DFT results

At the PET-MAD-S 1.6 (machine-learned potential) level, zirconium titanium oxide (ZrTi3O8) in No. 6 (+2.4% axial strain in the [010] direction) shows a mean atomic volume of 12 A^3/atom.
At the DFT-HSE06 level, copper indium tin antimonide (Cu4In2SnSb) in No. 6 shows a mean atomic volume of 18 A^3/atom.
At the DFT-HSE06 level, MgHgZn2TeSe3 in No. 8 ((001) biaxial strain, ε = -3%) shows a mean atomic volume of 26 A^3/atom.
At the DFT-PBEsol level, Y2FeCoGe4 in P1 shows a mean atomic volume of 17 A^3/atom.
Measurements on C10H6N4O4 (Fmmm) at ambient pressure find a volume of 9.86 Å³/atom (293 K, diffraction). According to r²SCAN+D3(BJ)-ATM, C10H6N4O4 in No. 69 (at 1.5 GPa) has a mean atomic volume of 9 A^3/atom.
Measurements on C18H8N4O2 (C2/m) at ambient pressure find a volume of 10.04 Å³/atom (296 K, diffraction). According to HSE06+D3, C18H8N4O2 in C2/m (at 2 GPa) has a mean atomic volume of 9 A^3/atom.
At the DFT-PBEsol level, chromium germanide (Cr3Ge) in No. 223 ((111) biaxial strain, ε = -4.5%) shows a mean atomic volume of 11 A^3/atom.
According to DFT-r2SCAN, strontium ruthenium oxide (SrRu2O6) in No. 162 has a mean atomic volume of 14 A^3/atom.
According to MACE-MPA-0 (machine-learned potential), Cd4SnO5 in I4/mmm has a mean atomic volume of 14 A^3/atom.
According to DFT-PBEsol, the Sc-Ni-Ga compound ScNi3Ga2 in No. 194 (-2% axial strain in the [0001] direction) has a mean atomic volume of 13 A^3/atom.
At the DFT-r2SCAN level, GaBP2 in No. 156 ((11-20) biaxial strain, ε = -0.8%) shows a mean atomic volume of 16 A^3/atom.
According to PET-OMat-S (machine-learned potential), SrNiSb2O6 in No. 146 has a mean atomic volume of 15 A^3/atom.
According to DFT-PBEsol, sodium gold chloride (Na5AuCl4) in No. 12 has a mean atomic volume of 23 A^3/atom.
At the DFT-PBEsol level, PrSCl in No. 129 shows a mean atomic volume of 22 A^3/atom.
According to r²SCAN+rVV10, barium copper silicide (BaCu2Si) in No. 160 has a mean atomic volume of 21 A^3/atom.
At the DFT-PBEsol level, zirconium platinum boride (Zr2Pt6B) in No. 225 shows a mean atomic volume of 15 A^3/atom.